compound & symmetry & case & method & remark & result & experimental value \\
\hline
tetragonal strontium magnesium tungstate & - & +2% equibiaxial strain in (001) & DFT (PBEsol) & - & volume 12.6 Å³ per atom & - \\
AlGa3P4 & P-43m & -1.5% biaxial strain in the (001) plane & PBE+D3(BJ) & - & volume 20.2 Å³ per atom & - \\
orthorhombic AuCuSn₈ & C222, no. 21 & - & r2SCAN meta-GGA & - & longest distance from Sn to its first shell of neighbours 3.139 Å & - \\
PbZnTe₂ & - & isolated sheet, biaxially strained in plane by +1% & AM05 & - & energy relative to the unstrained cell 1.489 meV/atom; mean in-plane stress, positive in tension 0.582 N/m & - \\
L10 NiFe & P4/mmm & - & PET-OMat-S (machine-learned potential) & - & energy relative to the CuPt type structure -56.36 meV/atom & - \\
monoclinic W₂Mo₅ & C2/m, no. 12 & at 7.5 gigapascals & r2SCAN meta-GGA & - & density of states within about 0.2 eV of the Fermi level 0.519 states/eV per atom & - \\
hexagonal TiAs (titanium arsenide) & P6₃/mmc, no. 194 & [11̄00]–[112̄0] shear strain: +1.5% & DFT (PBEsol) & - & mean distance to the nearest neighbour 2.532 Å; shortest distance from As to its first shell of neighbours 2.504 Å; longest distance from As to its first shell of neighbours 2.622 Å & - \\
tetragonal Ag (silver) & I4/mmm, no. 139 & - & DFT-LDA & doubtful: the cell is unstable against strain in DFT & elastic constant C11 122.1 GPa; elastic constant C12 145.9 GPa; elastic constant C13 128.9 GPa; elastic constant C33 164.2 GPa; elastic constant C44 63.18 GPa & - \\
tetragonal MgCd₂ZnTe₄ & I4̄, no. 82 & - & GLLB-SC & - & hole mass (harmonic mean over directions) 0.278 m_e & - \\
trigonal PbGe₅C₆ & P3m1, no. 156 & - & GFN1-xTB (tight binding) & - & calculated band gap 1.85 eV & - \\
cubic DyPtBi & F4̄3m, no. 216 & - & DFT (PBE) & not the ground state & density of states within about 0.2 eV of the Fermi level 2.689 states/eV per atom; mean Fermi velocity 0.581 10⁵ m/s; spin polarisation near the Fermi level -91.27 %; largest spin moment on one atom 4.666 μB & - \\
hexagonal CuMg₄As₃ & P6̄m2, no. 187 & - & DFT (PBEsol) & - & density 3.814 g/cm³; mean distance to the nearest neighbour 2.641 Å; lattice constant a 4.381 Å; lattice constant c 10.10 Å; mean distance from the Mg site to its first shell of neighbours 2.899 Å & - \\
trigonal Al₃B₃N₄P₂ & P3m1, no. 156 & - & PBE+D3(BJ) & - & density of states within about 0.4 eV of the Fermi level 0.141 states/eV per atom & - \\
BaZnSe2 & P3m1 & at 1.5 GPa & r2SCAN+rVV10 & - & calculated band gap 0.92 eV & - \\
InGaN2 & P3m1 & -0.75% biaxial strain in the (0001) plane & GW (G0W0 from PBE) & - & calculated band gap 1.10 eV & In0.5Ga0.5N (alloy, wurtzite, P63mc): band gap = 1.75 eV (film, 295 K, optical absorption) \\
tetragonal SnSiC₂ & P4̄m2, no. 115 & ε_biax = +2.4% in the (001) plane, all other strains zero & MACE-MPA-0 (machine-learned potential) & - & energy relative to the unstrained cell 15.03 meV/atom; mean in-plane stress, positive in tension 7.274 GPa & - \\
hexagonal AgCdN & P6̄m2, no. 187 & - & SevenNet-l3i5 (machine-learned potential) & - & energy of formation 0.55 eV per atom & - \\
rhombohedral Ru₂RhNiAl₄ & R3̄m, no. 166 & - & DFT (PBE) & - & lattice constant a 4.205 Å; lattice constant c 20.59 Å; density 7.452 g/cm³; mean distance to the nearest neighbour 2.546 Å; shortest distance from Rh to its first shell of neighbours 2.579 Å; longest distance from Rh to its first shell of neighbours 2.580 Å & - \\
monoclinic LiScN₂O₇ & C2, no. 5 & - & SevenNet-0 (machine-learned potential) & - & lowest optical phonon at the zone centre (negative if imaginary) -442.4 cm⁻¹ & - \\
rock-salt lanthanum arsenide & Fm3̄m, no. 225 & uniaxial strain ∥ [111]: -0.5% & DFT (PBEsol) & - & volume 28.5 Å³ per atom & unstrained LaAs (Fm-3m): volume = 29.09 Å³/atom (diffraction) \\
Cd3Se2Te & P3m1 & P3m1 order with 17% unlike pairs & r2SCAN meta-GGA & - & calculated smallest direct gap 0.501 eV & - \\
cubic perovskite barium stannate & - & uniaxial strain ∥ [001]: -1.5% & PET-OMat-S (machine-learned potential) & - & volume 14.6 Å³ per atom & unstrained BaSnO3 (Pm-3m): volume = 13.87 Å³/atom (diffraction) \\
cubic ZnTe (zinc telluride) & F4̄3m, no. 216 & +1% equibiaxial strain in (001) & DFT (PBE) & without LO-TO splitting & top optical phonon 165 cm⁻¹ & unstrained ZnTe (F-43m): highest zone-centre phonon = 176.8 cm⁻¹ (inelastic neutron scattering at room temperature) \\
orthorhombic AlB₃N₄ & Pmm2, no. 25 & at 1.5 gigapascals & WC & - & calculated smallest direct gap 2.654 eV & - \\